TM gives tetragonal AgCd2AlTe4 (No. 121) a volume per atom of 32.1 Å³/atom.

DFT-HSE06 predicts that Y2SnMoO8 (I-4) has a calculated smallest valence-to-conduction band gap at the same k-point of 4.194 eV.

DFT-r2SCAN predicts that cesium sodium iron chloride double perovskite ([001], [110] shear strain component = +0.75%) has a maximum site-projected spin moment of 4.072 μB, a strain energy per atom of 0.066 meV atom⁻¹ and a σ_shear of 0.102 GPa. In experiments on unstrained Cs2NaFeCl6 (Fm-3m), the ordered moment is 3.4 μB (for Fe, 1.5 K, neutron powder diffraction).

PET-OMAD-S (machine-learned potential) gives orthorhombic ordered AlAs0.4Sb0.6 (No. 44) a G_VRH of 31.16 GPa, a VRH-averaged elastic modulus E of 78.98 GPa, a Voigt-Reuss-Hill Poisson ratio ν_VRH of 0.267, an estimated Vickers hardness (empirical correlation) of 4.705 GPa, a polycrystalline longitudinal sound velocity of 4.905 km s⁻¹ and an aggregate shear-wave velocity VS of 2.764 km s⁻¹.

DFT-HSE06 gives orthorhombic ordered Ta0.5Nb0.5MoP2 (No. 25) an incompressibility of 228 GPa.

DFT-PBEsol gives BaIr2Ni (R3m) an elastic constant C13 of 18.33 GPa, an elastic constant C33 of 143.6 GPa, an elastic constant C44 of 10.71 GPa and a Voigt-Reuss-Hill Poisson ratio ν_VRH of 0.329.

DFT-r2SCAN predicts that trigonal In3NAs2 (No. 156) (uniaxially strained by +1.5% along [0001]) has an electronic density of states near the Fermi level (within about 0.2 eV) of 0.116 states/eV per atom, a strain energy per atom of 1.842 meV atom⁻¹ and an applied uniaxial stress (σ > 0 for tension) of 1.669 GPa.

DFT-r2SCAN predicts that hexagonal Au3Ni (No. 194) has a phonon contribution to the basal-plane electrical resistivity at 300 K of 5.478 uOhm cm, a phonon contribution to the c-axis resistivity at 300 K of 6.276 uOhm cm, a total EPC strength λ of 0.153 and an electron MFP at 300 K of 18.39 nm.

DFT-HSE06 gives TiNbZn2 (P4/mmm) (-2% uniaxial strain along [100]) (remark: without LO-TO splitting) a highest phonon wavenumber at q = 0 (without LO–TO splitting) of 297 cm-1.

SevenNet-0 (machine-learned potential) gives hexagonal Zr4MgSiC2 (No. 187) a minimum optical phonon frequency ω_min at the Γ point (imaginary modes negative) of 55.71 cm-1.

HSE06+D3(BJ) predicts that BSe (R-3m) (+1.6% biaxial strain in the (0001) plane, other dimensions held) (remark: doubtful: a control may not isolate what it is meant to, or may not be quite as described) has a calculated smallest valence-to-conduction band gap at the same k-point of 3.764 eV.

vdW-DF3-opt2 gives cubic Rb2SrOsO6 (No. 225) a volume per atom of 16.0 Å³/atom.

rVV10 gives rhombohedral SnGeSb2S5 (No. 160) an enthalpy of formation of -0.39 eV atom⁻¹.

DFT-HSE06 gives ZrNbWN3 (P-3m1) a calculated VBM–CBM gap of 0.00 eV.

DFT-PBEsol predicts that orthorhombic Nb3C (No. 71) has a volume per atom of 15.1 Å³/atom.

DFT-HSE06 predicts that monoclinic Ag3PdNi (No. 10) (P = 16 GPa) has a net magnetic moment μ of 0.19 μ_B/atom.

DFT (LDA) gives orthorhombic AlB3P2Sb2 (No. 35) (remark: without LO-TO splitting) a highest phonon wavenumber at q = 0 (without LO–TO splitting) of 634 cm-1.

PET-OMat-S+D3(BJ) (machine-learned potential) predicts that Hf2SeS3 (P-3m1) has a κl,avg (300 K) of 7.100 W/m-K, a lattice thermal conductivity perpendicular to the c axis at 300 K of 9.283 W/m-K, a c-axis lattice thermal conductivity at 300 K of 2.734 W/m-K and an average κL at 300 K (isotopically pure) of 7.141 W/m-K.

rMS-RPBEl predicts that tetragonal ordered Zr0.5Ti0.5GeTe (No. 99) has an enthalpy of formation of -0.73 eV atom⁻¹.

TASK gives monoclinic ordered RhBiSe0.5S0.5 (No. 4) (remark: doubtful) a harmonic mean of the directional hole effective masses of 0.327 mₑ.

DFT-HSE06 gives LaPO3 (R3m) a calculated VBM–CBM gap of 4.80 eV.

DFT-r2SCAN predicts that orthorhombic Cd2SrS3 (No. 71) (remark: without LO-TO splitting) has a highest phonon wavenumber at q = 0 (without LO–TO splitting) of 279 cm-1.

DFT-r2SCAN gives tetragonal CdSnO2 (No. 122) (same cell size and shape as CdZnO2) a mean NN distance of 2.072 Å and an average distance from the Sn site to its 4 nearest neighbors of 2.065 Å.

r2SCAN+D3(BJ)-ATM+SOC predicts that orthorhombic ordered BaRh2GaAs0.5P0.5 (No. 38) has an enthalpy of formation of -0.92 eV atom⁻¹.

MACE-MPA-0 (machine-learned potential) predicts that trigonal LiOsF6 (No. 149) has a volume per atom of 13.6 Å³/atom.

PET-MAD-S 1.6 (machine-learned potential) gives tetragonal PdZr2 (No. 140) an enthalpy of formation of -0.48 eV atom⁻¹.

DFT-r2SCAN gives MgScHf (I4mm) an electronic density of states near the Fermi level (within about 0.2 eV) of 0.652 states/eV per atom, an average electron speed at the Fermi level of 3.197 10⁵ m/s, an orientationally averaged unscreened plasma frequency of 2.894 eV, a basal-plane Drude plasma energy ħω_p of 3.322 eV, a Drude plasma energy ħω_p along the c axis of 1.749 eV and a directionally averaged resistivity–mean free path product of 23.28 10⁻¹⁶ Ω m².

PBEsol+SOC gives HfGe (Fm-3m) a volume per atom of 19.4 Å³/atom.

DFT-HSE06 predicts that tetragonal LaIrSi3 (No. 107) has an enthalpy of formation of -0.96 eV atom⁻¹.

OFR2 gives trigonal ordered In0.5Al0.5N (No. 156) (P = 6 GPa) a volume per atom of 12.5 Å³/atom.

HSE06+D3 gives monoclinic ordered Sr0.5Ca0.5I2 (No. 10) (-2% biaxial strain parallel to (100)) a minimum optical phonon frequency ω_min at the Γ point (imaginary modes negative) of 36.64 cm-1.

DFT-HSE06 gives SnGe4Se4Te (R3m) (+0.75% biaxial strain in the (0001) plane) a volume per atom of 25.2 Å³/atom.